1. SrPbTi2O6 [Fm-3m, no. 225]: HSE calculated minimum direct band gap 3.306 eV
2. ordered In0.5Ga1.5O3 [R3, no. 146], -2.4% biaxial strain in the (0001) plane, other dimensions held: PBE0@PBE calculated minimum direct band gap 5.085 eV [measured: In0.5Ga1.5O3 (alloy, monoclinic beta-Ga2O3 type (dominant), C2/m): band gap = 4.55 eV (film)]
3. CdCo2SnO6 [R3, no. 146]: PBEsol+U calculated minimum direct band gap 1.692 eV
4. ordered In0.5Al0.5P [P-4m2, no. 115], -0.8% biaxial strain in the (001) plane: HSE06@PBE calculated minimum direct band gap 2.363 eV [measured: In0.5Al0.5P (alloy, F-43m): smallest direct gap = 2.69 eV (film, 5 K)]